Calculated properties

An ultrathin sheet of alpha-GaTe (1 layer) was studied in HSE06@PBE, where its computed smallest direct gap equals 2.107 eV. In experiments on GaTe (C2/m), the band gap is 1.67 eV (nanostructure, 4 layers, room-temperature photoluminescence peak).
Within HSE06@PBE, a cubic CdS(110) slab (space group F-43m, cubic) (6.2 Å film) is found to have a computed smallest direct gap of 2.633 eV. As measured, bulk CdS (F-43m) has a band gap of 2.5 eV.
Within PBEsol, the (11-20) surface of Pb2STe (space group P3m1) (6.5 Å film) is found to have a computed smallest direct gap of 0.542 eV.
Within PBEsol, a GeSiN<sub>2</sub>O(010) slab (space group Cm, monoclinic) (8.9 Å film) is found to have a computed smallest direct gap of 2.048 eV.
a C(110) slab (space group Fd-3m, cubic) (13.8 Å film, hydrogen-capped) was studied in PBEsol, where its computed smallest direct gap equals 2.021 eV. Experimentally, bulk C (Fd-3m) has a smallest direct gap of 7.3 eV (ultraviolet reflectance with Kramers-Kronig analysis).
Within HSE06@PBE, a NaLaO<sub>2</sub>(11-20) slab (space group R-3m, rhombohedral) (7.3 Å film) is found to have a computed smallest direct gap of 3.812 eV.
Within PBE, Li<sub>2</sub>TaNbO<sub>6</sub> (space group R-3, rhombohedral) is found to have a computed smallest direct gap of 2.947 eV.
a Hg<sub>5</sub>SSe<sub>4</sub>(11-20) slab (space group R3m, rhombohedral) (8.6 Å film) was studied in LDA, where its computed smallest direct gap equals 0.533 eV.
Within HSE06+D4, a Cu<sub>2</sub>InAlO<sub>4</sub>(10-10) slab (space group P-3m1, trigonal) (13.5 Å film) is found to have a computed smallest direct gap of 2.049 eV.
The (11-20) surface of Zn4SSe2Te (space group P3m1) (10.0 Å film) was studied in HSE06@PBE, where its computed smallest direct gap equals 2.541 eV.
Within r2SCAN+D4, a Zn<sub>2</sub>CdO<sub>3</sub>(100) slab (space group Cmc2<sub>1</sub>, orthorhombic) (15.4 Å film) is found to have a computed smallest direct gap of 1.032 eV.
a rutile HfO<sub>2</sub>(001) slab (8.1 Å film) was studied in GLLB-SC, where its computed smallest direct gap equals 6.325 eV. Experiment gives bulk HfO2 (phase not stated) a smallest direct gap of 5.9 eV.
Within HSE06@PBE, a MgSiAs<sub>2</sub>(010) slab (space group Pna2<sub>1</sub>, orthorhombic) (8.4 Å film) is found to have a computed smallest direct gap of 2.063 eV. Measurements on bulk MgSiAs2 (I-42d) find an optical gap of 1.83 eV (at an unstated temperature).
The (100) surface of Ga2AlSb3 (space group I-4m2) (8.8 Å film) was studied in HSE06@PBE, where its computed smallest direct gap equals 1.212 eV.
Within HSE06@PBE, the (11-20) surface of MgSiN2 (space group R3m) (4.6 Å film) is found to have a computed smallest direct gap of 2.614 eV. As measured, MgSiN2 (Pna21) has a smallest direct gap of 6.35 eV (film, optical transmittance).
a CdHgSeTe(11-20) slab (space group R3m, rhombohedral) (4.5 Å film) was studied in PBEsol, where its computed smallest direct gap equals 1.475 eV.
a HgGeSe<sub>2</sub>(100) slab (space group Pmn2<sub>1</sub>, orthorhombic) (3.9 Å film) was studied in HSE06, where its computed smallest direct gap equals 0.996 eV.
An ultrathin sheet of MoSeTe (space group P3m1, trigonal) (1 layer) was studied in HSE06, where its computed smallest direct gap equals 1.946 eV.
Within HSE06@PBE, the (010) surface of GaAl5P2As4 (space group Cm) (18.0 Å film) is found to have a computed smallest direct gap of 2.183 eV.
Within PBE, a GeSiO<sub>4</sub>(001) slab (space group P-42<sub>1</sub>m, tetragonal) (16.7 Å film) is found to have a computed smallest direct gap of 1.006 eV.
a LiCuClBr(11-20) slab (space group P3m1, trigonal) (5.8 Å film) was studied in PBEsol, where its computed smallest direct gap equals 2.600 eV.
CuPt-ordered Ga<sub>2</sub>PAs (space group R3m, rhombohedral) was studied in HSE06@PBE, where its computed smallest direct gap equals 1.475 eV. Experimentally, GaP0.5As0.5 (alloy, F-43m) has a smallest direct gap of 2.04 eV (polycrystal, 1e+17 carriers per cm³, 300 K, electroreflectance).
Within HSE06, the (0001) surface of hexagonal-diamond Ge (space group P63/mmc) (13.2 Å film, hydrogen-capped) is found to have a computed smallest direct gap of 0.749 eV.
An ultrathin sheet of W<sub>3</sub>MoS<sub>7</sub>Te (space group Cm, monoclinic) (2 layers) was studied in PBE+D3(BJ), where its computed smallest direct gap equals 1.231 eV.
The (010) surface of In2GaAs2Sb (space group Cm) (8.6 Å film) was studied in PBEsol, where its computed smallest direct gap equals 0.889 eV.
Within HSE06@PBE, a MgSn<sub>2</sub>O<sub>3</sub>(010) slab (space group P2<sub>1</sub>/m, monoclinic) (6.0 Å film) is found to have a computed smallest direct gap of 2.656 eV.
Within PBE, the (100) surface of BiNbTe4 (space group Pmn21) (3.8 Å film) is found to have a computed smallest direct gap of 1.548 eV.
Within PBEsol, an AgBiS(010) slab (space group Pnma, orthorhombic) (6.6 Å film) is found to have a computed smallest direct gap of 0.716 eV.
a half-Heusler TiNiSi(110) slab (9.8 Å film) was studied in PBEsol (remark: doubtful: the gap is so narrow that the bands may be crossed or inverted), where its computed smallest direct gap equals 0.213 eV.
Within HSE06@PBE, a ZnSiO<sub>3</sub>(100) slab (space group C2/m, monoclinic) (5.9 Å film) is found to have a computed smallest direct gap of 4.898 eV.
a Zn<sub>2</sub>SSe(11-20) slab (space group P3m1, trigonal) (3.9 Å film) was studied in PBEsol, where its computed smallest direct gap equals 2.954 eV.
Within HSE06, ThTe<sub>2</sub>I<sub>2</sub> (space group C2/m, monoclinic) is found to have a computed smallest direct gap of 1.535 eV.